First-principles data

crystal; space group; system; method; remark; result; measured
chromium silicon telluride; -; neutral Cr on the Si site (CrSi) in a sheet, 30-atom supercell, referenced to the pure elements; PBEsol; -; defect formation enthalpy ΔH_f 1.35 eV; -
Ba3HfTi2O9; Cmm2; P substituting for O (next to 2 Hf), 1 in 18; r2SCAN+D3(BJ)-ATM; -; "M_tot per cell 1 μB; largest on-site spin moment 0.411 μB"; -
Cd2PCl; P3m1; (11-20) surface, 6.4 Å film; r2SCAN; -; E_surf 0.29 J/m^2; -
GePbCSn(11-20) surface; P3m1, #156; film thickness 8.1 Å; PBEsol; -; E_surf 0.51 J/m^2; -
bismuth oxyselenide; I4/mmm, #139; Bi-site Sn (SnBi), sublattice concentration 1/10; PBE; doubtful: the moment doesn't fit the electron count, so bands are partly filled on this k-mesh; "M_tot per cell 0.777 μB; largest on-site spin moment 0.166 μB"; -
Ge2SbAuTe5; P3m1; (11-20) surface, 8.5 Å film; PBEsol; -; calculated E_g 0.00 eV; -
Ge2BiSbTe5(010) surface; Cm, #8; film thickness 9.1 Å; PBEsol; -; workfunction 4.61 eV; -
InGa2As2Sb(11-20) surface; P3m1, #156; film thickness 4.3 Å; r2SCAN; -; CBM depth below vacuum 3.67 eV; -
AlB2-type yttrium diboride(11-20) surface; -; film thickness 11.5 Å; r2SCAN+rVV10; -; workfunction 3.03 eV; -
ordered Sn0.5Si0.5O2; Pmn21, #31; -; RPBE; -; calculated E_g 1.83 eV; -
SrEuTi2O6; Fm-3m, #225; -; SevenNet-l3i5 (machine-learned potential); -; heat of formation -3.14 eV per atom; -
RbYF4; R-3m, #166; -; PBE0@PBE; -; "calculated maximum gap around the Fermi energy 10.07 eV; calculated energy gap between occupied and unoccupied states 10.07 eV"; -
1T-platinum diselenide; -; 2D form, 1L; PBE; -; CBM depth below vacuum 4.17 eV; -
1T-TiTe2; P-3m1; -; PBE+D3(BJ); -; "unit-cell edge length a 3.699 Å; lattice parameter c 6.379 Å; ρ 6.660 g cm⁻³; average nearest-neighbor distance ⟨d_NN⟩ 2.748 Å; mean layer spacing 6.379 Å"; a = 3.77, c = 6.51 Å (CdI2 type (C6)), density = 6.26 g/cm³ (CdI2 type, X-ray diffraction)
C; Fmmm; P substituting for C, 1 in 48; r2SCAN+rVV10; doubtful: the cells may differ in a second way, such as a distortion that only some of them made, so their differences needn't come from the stated change; "lattice parameter c 6.645 Å; relative change in volume per atom 1.405 %"; -
ordered PbS0.8Se0.2(100) surface; Immm, #71; film thickness 6.4 Å; AM05; -; workfunction 4.21 eV; -
WS2; P63/mmc; sheet, 3 layers; HSE06@PBE; -; CBM depth below vacuum 3.69 eV; WS2 (R3m): electron affinity = 3.62 eV (film, 1 layer, inverse photoemission with UPS)
Ti2NbCN2; Amm2, #38; -; r2SCAN; -; N(E) within ~0.4 eV of E_F 0.371 states/eV per atom; -
CuAl3(10-10) surface; P-3m1, #164; film thickness 7.3 Å; PBEsol; -; N(E) within ~0.2 eV of E_F 0.315 states/eV per atom; -
tetragonal silver indium selenide(110) surface; -; film thickness 10.9 Å; PBEsol; -; ionization potential (IP) 5.58 eV; -
indium antimonide(110) surface; -; film thickness 11.7 Å; WC; -; CBM depth below vacuum 4.09 eV; electron affinity = 4.59 eV (single crystal, (110) face, photoelectric threshold minus gap)
InGaSSe; R3m; -; PBE+D3(BJ); -; heat of formation -0.58 eV per atom; -
MgCd2SeTe2(11-20) surface; P3m1, #156; film thickness 4.5 Å; PBEsol; -; ionization potential (IP) 5.66 eV; -
WMoSi4; Cmmm; -; PBEsol; -; N(E) within ~0.4 eV of E_F 0.121 states/eV per atom; -